DFT results

When Li7Sn2 (Cmmm) (+1.5% uniaxial strain along [010]) is calculated with DFT (PBEsol), the mean density of states in a window of roughly ±0.4 eV centred on EF is 0.166 states/eV per atom, the E(ε) − E(0) is 0.528 meV atom⁻¹ and the σ (uniaxial, tension positive) is 0.888 GPa.
In the lab, CuRh2O4 (tetragonally distorted spinel, I41/amd) shows an ordered moment of 0.56 μB (powder, for Cu, 4 K, neutron scattering). When CuRh2O4 (Fd-3m) is calculated with DFT (r2SCAN), the mean density of states in a window of roughly ±0.4 eV centred on EF is 0.567 states/eV per atom, the spin polarization near the Fermi level is -56.98 % and the maximum local spin moment is 0.374 Bohr magnetons.
When orthorhombic Nb5V2C3N4 (Imm2) (-2.4% equibiaxial strain in (001)) is calculated with DFT (PBEsol), the mean density of states in a window of roughly ±0.4 eV centred on EF is 0.514 states/eV per atom, the E(ε) − E(0) is 21.86 meV atom⁻¹ and the mean in-plane normal stress in the tension-positive convention is -14.31 GPa.
We ran DFT (PBEsol) on HfNb3Si2C6 (P3m1) and found that its mean density of states in a window of roughly ±0.4 eV centred on EF is 0.289 states/eV per atom.
We ran RPBE on SnSi2CGe2 (P3m1) (at 5 GPa) and found that its mean density of states in a window of roughly ±0.4 eV centred on EF is 0.129 states/eV per atom.
When δ-MoN (P63mc) (-3% biaxial (0001) strain at constant perpendicular cell length) is calculated with DFT (PBEsol), the mean density of states in a window of roughly ±0.4 eV centred on EF is 0.408 states/eV per atom, the E(ε) − E(0) is 47.74 meV atom⁻¹ and the mean in-plane normal stress in the tension-positive convention is -27.66 GPa.
We ran DFT (PBEsol) on monoclinic TaNbN2 (Cm) (-3% equibiaxial strain in (010)) and found that its mean density of states in a window of roughly ±0.4 eV centred on EF is 0.499 states/eV per atom, its E(ε) − E(0) is 18.59 meV atom⁻¹ and its mean in-plane normal stress in the tension-positive convention is -7.003 GPa.
When trigonal MoWAl2N4 (P3m1) (+1.5% [0001] uniaxial strain, lateral dimensions fixed) is calculated with DFT (PBEsol), the mean density of states in a window of roughly ±0.4 eV centred on EF is 0.581 states/eV per atom, the E(ε) − E(0) is 4.084 meV atom⁻¹ and the σ (uniaxial, tension positive) is 8.121 GPa.